Task: estimate the GGA-PBEsol result for orthorhombic MoWAl (#42).
Answer: bulk modulus K 214 GPa

Q: What does HSE06 hybrid DFT give for rhombohedral WNbMo3 (#160)?
A: The formation enthalpy is -0.08 eV/atom.

Task: estimate the MACE-MPA-0 (machine-learned potential) result for orthorhombic NiGe (#62) (+0.8% (010) biaxial strain) (remark: without LO-TO splitting).
Answer: maximum zone-center phonon frequency (no LO-TO splitting) 249 cm^-1

Q: What does r2SCAN meta-GGA give for monoclinic ordered FrAu3Se0.5S1.5 (#8)?
A: The bulk modulus K is 12 GPa.

Task: estimate the r2SCAN-L result for monoclinic Mg6SSe2Te3 (#6).
Answer: electron effective mass m* 0.25 m_0

Task: estimate the r2SCAN+rVV10 result for HPbSeCl (C2/m) (-1.5% biaxial strain in the (001) plane) (remark: without LO-TO splitting).
Answer: maximum zone-center phonon frequency (no LO-TO splitting) 2387 cm^-1

Task: estimate the v2-sregTM result for tetragonal Mn3FeAl4 (#123) (+1.5% (110) biaxial strain).
Answer: magnetization M 0.78 μB/atom

Q: What does GGA-PBEsol give for monoclinic SrGeS2 (#6)?
A: The transverse acoustic velocity vT in polycrystalline form is 2.710 km/s and the Debye temperature from elastic constants is 317.2 K.

Task: estimate the GGA-PBEsol result for K3AlP2 (Ibam).
Answer: electron effective mass m* 0.21 m_0

Task: estimate the r2SCAN meta-GGA result for chalcopyrite ZnSiP2 (#122).
Answer: a 5.373 Å, c lattice constant 10.46 Å, D_calc 3.420 g/cm^3, mean nearest-neighbour distance 2.280 Å, min. Si–1NN distance 2.253 Å and longest Si–neighbour distance in the first coordination sphere 2.253 Å
In experiments on it, a = 5.4, c = 10.44 Å and the density is 3.35 g/cm³ (chalcopyrite, pycnometric).

Task: estimate the AM05 result for Rb2Li2ThO4 (C2/m).
Answer: electron effective mass m* 0.51 m_0

Q: What does r2SCAN+rVV10 give for monoclinic PdSeO3 (#11) (-2.4% (001) biaxial strain)?
A: The energy difference ΔE with respect to the unstrained lattice is 2.248 meV atom⁻¹ and the average in-plane stress (tensile positive) is -1.003 GPa.